Task: estimate the DFT (LDA) result for AlB2-type CrB<sub>2</sub> (+2.25% biaxial strain in (11-20), no Poisson relaxation).
Answer: electronic DOS in a window of about ±0.2 eV centered on the Fermi energy 0.829 states/eV per atom, average Fermi velocity 2.714 10⁵ m/s, spin polarization near E<sub>F</sub> 43.98 % and maximum local spin moment 1.097 Bohr magnetons
Experimentally, unstrained CrB2 (hexagonal C32 (AlB2-type), P6/mmm) has an ordered moment of 0.5 μB (single crystal, for Cr, neutron scattering).

Q: What does LDA (VWN) give for CeIrSi<sub>3</sub> (I4mm)?
A: The electronic DOS in a window of about ±0.2 eV centered on the Fermi energy is 1.206 states/eV per atom and the spin polarization near E<sub>F</sub> is 23.49 %.

Q: What does optB88-vdW give for Ti2TaSi3 (P2/m)?
A: The electronic DOS in a window of about ±0.2 eV centered on the Fermi energy is 0.658 states/eV per atom.

Task: estimate the vdW-DF2 result for SrMgTiPt2 (I-4m2).
Answer: electronic DOS in a window of about ±0.2 eV centered on the Fermi energy 0.930 states/eV per atom, polycrystalline shear modulus in the Voigt-Reuss-Hill approximation 24.49 GPa, Young's modulus E in the Hill approximation 65.71 GPa, second-order elastic constant C<sub>11</sub> 98.72 GPa, second-order elastic constant C<sub>12</sub> 54.34 GPa and second-order elastic constant C<sub>13</sub> 55.30 GPa

Task: estimate the HISS result for LaYRhPd (Amm2) (on the lattice of LaYRhNi).
Answer: electronic DOS in a window of about ±0.2 eV centered on the Fermi energy 0.507 states/eV per atom and average Fermi velocity 5.156 10⁵ m/s

Task: estimate the DFT-HSE06 result for Zr3TiN2 (Amm2).
Answer: electronic DOS in a window of about ±0.2 eV centered on the Fermi energy 0.376 states/eV per atom

Q: What does DFT-HSE06 give for Sn<sub>5</sub>Si (P-62m) (remark: doubtful)?
A: The electronic DOS in a window of about ±0.2 eV centered on the Fermi energy is 0.388 states/eV per atom.

Task: estimate the BEEF-vdW result for Y<sub>3</sub>SbTe<sub>2</sub> (Immm).
Answer: electronic DOS in a window of about ±0.2 eV centered on the Fermi energy 0.505 states/eV per atom

Q: What does DFT-r2SCAN give for Nb<sub>3</sub>Pd<sub>2</sub> (I4/mmm) (+3% equibiaxial strain in (001))?
A: The electronic DOS in a window of about ±0.2 eV centered on the Fermi energy is 0.875 states/eV per atom, the strain energy is 30.54 meV/atom and the avg. in-plane stress (+ = tension) is 9.073 GPa.

Task: estimate the HISS+SOC result for LaPdSi (P-6m2) (uniaxial strain ε = -2.4% along [1-100]).
Answer: electronic DOS in a window of about ±0.2 eV centered on the Fermi energy 0.465 states/eV per atom, average Fermi velocity 5.962 10⁵ m/s, strain energy 3.495 meV/atom and tension-positive uniaxial stress -1.996 GPa

Q: What does PBEsol+SOC give for LaMn<sub>2</sub>AlGaB (P4mm)?
A: The electronic DOS in a window of about ±0.2 eV centered on the Fermi energy is 0.614 states/eV per atom, the maximum local spin moment is 1.376 Bohr magnetons and the largest single-atom μ<sub>orb</sub> (magnitude) is 0.032 Bohr magnetons.

Q: What does DFT (LDA) give for alpha-Sn (Fd-3m)?
A: The electronic DOS in a window of about ±0.2 eV centered on the Fermi energy is 0.054 states/eV per atom.